{"formula": "CsCuO", "sg": "Cmcm", "observed": "volume 25.60 Å³/atom (diffraction)", "xc": "MACE-MPA-0 (machine-learned potential)", "mean atomic volume [Å³ per atom]": 26}
{"formula": "MgSc2Zr", "sg": "P4/mmm", "xc": "MACE-MPA-0 (machine-learned potential)", "mean atomic volume [Å³ per atom]": 23}
{"formula": "CaS2", "sg": "C2/c", "xc": "DFT (LDA)", "mean atomic volume [Å³ per atom]": 21}
{"formula": "Cs2Al2P2S", "sg": "C2/m", "case": "+2% isotropic strain within the (001) plane", "xc": "DFT-PBEsol", "mean atomic volume [Å³ per atom]": 28}
{"formula": "caesium azide (CsN3)", "sg": "R-3m", "xc": "DFT-PBEsol", "mean atomic volume [Å³ per atom]": 27}
{"formula": "Cu2In", "sg": "Cmcm", "case": "+1.5% biaxial strain in the (001) plane", "xc": "DFT (LDA)", "mean atomic volume [Å³ per atom]": 15}
{"formula": "Ca4Po3Te", "sg": "Pm-3m", "case": "+3.6% isotropic strain within the (001) plane", "xc": "PET-MAD-S 1.6 (machine-learned potential)", "mean atomic volume [Å³ per atom]": 36}
{"formula": "gallium(I) fluoride (GaF)", "sg": "Imma", "xc": "HSE06+D3(BJ)", "mean atomic volume [Å³ per atom]": 17}
{"formula": "BaSnS3", "sg": "C2/m", "xc": "DFT-PBEsol", "mean atomic volume [Å³ per atom]": 25}
{"formula": "ordered TlGaS1.5Te0.5", "sg": "P3m1", "case": "under 1.5 GPa pressure", "xc": "rVV10", "mean atomic volume [Å³ per atom]": 27}
{"formula": "CuNbO3", "sg": "C2/m", "observed": "volume 13.54 Å³/atom (diffraction)", "xc": "MACE-MPA-0 (machine-learned potential)", "mean atomic volume [Å³ per atom]": 15}
{"formula": "Hf3S5Te", "sg": "P31m", "xc": "r²SCAN+rVV10", "mean atomic volume [Å³ per atom]": 24}
{"formula": "ScInS3", "sg": "P21/m", "case": "ε_[010] = +1.5%, uniaxial", "xc": "DFT (LDA)", "mean atomic volume [Å³ per atom]": 24}
{"formula": "Sc3HfCu2", "sg": "P4/mmm", "xc": "DFT-r2SCAN", "mean atomic volume [Å³ per atom]": 19}
{"formula": "wurtzite InP", "sg": "P63mc", "case": "-4.5% biaxial strain in the (10-10) plane", "observed": "unstrained InP (F-43m): volume 25.03 Å³/atom (diffraction)", "xc": "optB88-vdW", "mean atomic volume [Å³ per atom]": 25}
{"formula": "LaZr2Ir2", "sg": "I4/mmm", "case": "under 1 GPa pressure", "xc": "optB88-vdW", "mean atomic volume [Å³ per atom]": 23}
{"formula": "Y4Ru3Pd", "sg": "P4/mmm", "xc": "r²SCAN+SOC", "mean atomic volume [Å³ per atom]": 20}
{"formula": "ScCu2InO4", "sg": "P-3m1", "xc": "rev-vdW-DF2", "mean atomic volume [Å³ per atom]": 13}
{"formula": "ordered In0.75Ga0.25Sb0.25As0.75", "sg": "Amm2", "case": "+3.6% isotropic strain within the (100) plane", "xc": "DFT-PBEsol", "mean atomic volume [Å³ per atom]": 30}
{"formula": "CuAgHgSnS4", "sg": "I-4", "xc": "PET-MAD-S 1.6 (machine-learned potential)", "mean atomic volume [Å³ per atom]": 23}
{"formula": "ordered Sc0.5In0.25Ga0.25N", "sg": "R-3m", "xc": "DFT-PBEsol", "mean atomic volume [Å³ per atom]": 11}
{"formula": "ordered Sr1.5Ca0.5Mg", "sg": "P4/mmm", "xc": "PET-OMAD-S (machine-learned potential)", "mean atomic volume [Å³ per atom]": 39}
{"formula": "ordered AlAs0.5Sb0.5", "sg": "P3m1", "xc": "DFT (LDA)", "mean atomic volume [Å³ per atom]": 25}
{"formula": "rocksalt thallium monobromide", "observed": "TlBr (Pm-3m): volume 31.52 Å³/atom (diffraction)", "xc": "PBEsol+SOC", "mean atomic volume [Å³ per atom]": 35}
{"formula": "TiAuZn2", "sg": "P4/mmm", "xc": "DFT-r2SCAN", "mean atomic volume [Å³ per atom]": 16}
{"formula": "NbCr2C2", "sg": "R-3m", "xc": "mBEEF", "mean atomic volume [Å³ per atom]": 10}
{"formula": "Ti2TaGe3", "sg": "P2/m", "xc": "DFT-PBEsol", "mean atomic volume [Å³ per atom]": 16}
{"formula": "YAu2Sn", "sg": "I4/mmm", "xc": "DFT-HSE06", "mean atomic volume [Å³ per atom]": 21}
{"formula": "CsRb2LaI6", "sg": "R3", "xc": "DFT-PBEsol", "mean atomic volume [Å³ per atom]": 54}
{"formula": "1T-vanadium(IV) sulfide", "case": "ε_[11-20] = -1.2%, uniaxial", "xc": "r²SCAN+D3(BJ)", "mean atomic volume [Å³ per atom]": 17}
{"formula": "Ga5Al2As4Sb3", "sg": "R3m", "xc": "GAM", "mean atomic volume [Å³ per atom]": 27}
{"formula": "ordered W0.5Mo2.5Al", "sg": "P-4m2", "xc": "r²SCAN+D3(BJ)+SOC", "mean atomic volume [Å³ per atom]": 15}